Calculated properties

tetragonal Ag2CdPbTe4 (space group #121)
functional: LDA
bulk modulus B: 47 GPa

Zr3Mn2Pd (space group P4/mmm)
functional: SevenNet-0 (machine-learned potential)
volume: 17.1 A^3/atom

Rb3AsSe4 (space group I-43m)
functional: LDA
volume: 31.6 A^3/atom

tetragonal KAuSe2 (space group #127)
functional: PBEsol
remark: without LO-TO splitting
ω_max(Γ): 227 1/cm
experiment: highest zone-centre phonon = 231 cm⁻¹ (far-infrared absorption)

Ti6PdPt (space group Pm-3)
functional: HSE06
calculated energy band gap: 0.00 eV

FeB-type TiSi (space group Pnma)
functional: PET-OMAD-S (machine-learned potential)
bulk modulus B: 145 GPa

trigonal CaAl2C2 (space group #164)
functional: RPA@r²SCAN
E_form: -0.39 eV atom⁻¹

tetragonal Ag2ZnSn (space group #119)
functional: PBEsol
remark: without LO-TO splitting
ω_max(Γ): 148 1/cm

monoclinic In3GaN2As2 (space group #8), -0.5% (010) biaxial strain
functional: GAM
volume: 21.3 A^3/atom

monoclinic Hg3BiClI2 (space group #6)
functional: PBEsol
remark: without LO-TO splitting
ω_max(Γ): 199 1/cm

tetragonal Sc2GaN3 (space group #139), +2% (001) biaxial strain
functional: HSE06
calculated smallest direct gap: 1.604 eV
mean biaxial stress (tension positive): 6.598 GPa

monoclinic Mg2CdZnO4 (space group #8), -0.5% (001) biaxial strain
functional: MACE-MPA-0+D3(BJ) (machine-learned potential)
volume: 12.9 A^3/atom

Ca2ZnRu2 (space group C2/m)
functional: PET-OMat-S (machine-learned potential)
max. Γ phonon freq. (computed cell): 273.1 1/cm

monoclinic Ag5H3F2 (space group #12)
functional: HSE06
density of states within about 0.2 eV of the Fermi energy: 0.085 states/eV per atom

monoclinic Ni4MgSb (space group #12)
functional: r²SCAN+rVV10
E_form: -0.06 eV atom⁻¹

monoclinic Lu3Pd6Ag2Au (space group #12)
functional: MS-B86bl
remark: doubtful: it includes the strain energy of another functional's geometry
ΔH_mix relative to LuPd2Ag (P4/mmm) and LuPd2Au (P4/mmm): -1.632 meV per atom